Computed values

| Crystal | Space group | Case | Method | Remark | Result | experiment |
|---|---|---|---|---|---|---|
| NiAs-type manganese selenide | P6_3/mmc | under uniaxial strain of +1% in the [1-100] direction | r2SCAN meta-GGA | - | volume 20 Å³ per atom | unstrained MnSe (P63mc): volume = 24.70 Å³/atom (diffraction) |
| RbAgI2 | P-3m1 | - | DFT (PBE) | - | lowest optical phonon at the zone centre (negative if imaginary) 32.11 cm⁻¹ | - |
| orthorhombic ZrNbN2 | Pmmn | - | DFT (PBEsol) | - | volume 11 Å³ per atom | - |
| IrCoAl2 | P4/mmm | +3.6% uniaxial strain along [001] | DFT (PBEsol) | - | volume 13 Å³ per atom | - |
| Ni6MoSi6 | P6/mmm | +2.4% biaxial strain in the (0001) plane, other dimensions held | DFT (PBE) | without LO-TO splitting | highest zone-center phonon frequency 435 cm⁻¹ | - |
| hexagonal Ti3AlC2 (titanium aluminum carbide 312) | P6_3/mmc | biaxially strained by -0.75% in the (0001) plane | DFT (PBEsol) | - | lattice constant a 3.028 Å; lattice constant c 18.57 Å; density 4.381 g/cm³; mean distance to the nearest neighbour 2.210 Å; shortest distance from C to its first shell of neighbours 2.053 Å; longest distance from C to its first shell of neighbours 2.169 Å | unstrained Ti3AlC2 (P63/mmc): a = 3.079, c = 18.589 Å (polycrystal, Rietveld refinement), density = 4.21 g/cm³ |
| wurtzite gallium phosphide | P6_3mc | - | DFT (PBE) | - | elastic constant C33 174.1 GPa; elastic constant C44 41.55 GPa; Poisson's ratio (Hill average) 0.227; Vickers hardness (empirical estimate) 7.632 GPa; longitudinal speed of sound in a polycrystal 5.977 km/s; transverse speed of sound in a polycrystal 3.551 km/s | GaP (F-43m): Poisson's ratio = 0.31 (single crystal), Knoop hardness = 8.24 GPa, longitudinal speed of sound = 6.32 km/s (298 K), transverse speed of sound = 3.75 km/s |
| NiAs-type PtSn | - | +2% [11-20] uniaxial strain, lateral dimensions fixed | WC | - | density of states at the Fermi level 0.400 states/eV per atom; mean Fermi velocity 9.213 10⁵ m/s | - |
| B1 aluminum phosphide | - | - | r2SCAN meta-GGA | - | density of states within about 0.2 eV of the Fermi level 0.286 states/eV per atom; mean Fermi velocity 6.335 10⁵ m/s; energy relative to the wurtzite structure 363.3 meV/atom | - |
| triclinic ordered Sn0.25Ge0.25Si0.5O2 | P1 | - | GLLB-SC | - | calculated band gap 6.0 eV | - |
| monoclinic ordered Sb2Se0.5Te2.5 | Cm | under 4 GPa pressure | PET-MAD-S 1.6+D3(BJ) (machine-learned potential) | - | volume 28 Å³ per atom | - |
| trigonal ordered Ga0.5Al0.5BN2 | P3m1 | under biaxial strain of +1.5% in the (0001) plane, other dimensions fixed | DFT (PBEsol) | - | hole mass (harmonic mean over directions) 1.053 m_e; energy relative to the unstrained cell 6.579 meV/atom; mean in-plane stress, positive in tension 8.428 GPa | - |
| ordered SnS0.75Se0.25 | - | freestanding sheet | r2SCAN+rVV10 | - | calculated band gap 1.2 eV | - |
| rhombohedral ordered GaP0.6As0.4 | R3m | - | PET-OMat-S (machine-learned potential) | - | lowest optical phonon at the zone centre (negative if imaginary) 46.54 cm⁻¹ | - |
| hexagonal Ru3Ge2 | P-6m2 | - | r2SCAN meta-GGA | - | volume 16 Å³ per atom | - |
| rhombohedral NaInO2 (sodium indate) | R-3m | under 20 GPa pressure | PET-OMAD-S (machine-learned potential) | - | volume 11 Å³ per atom | - |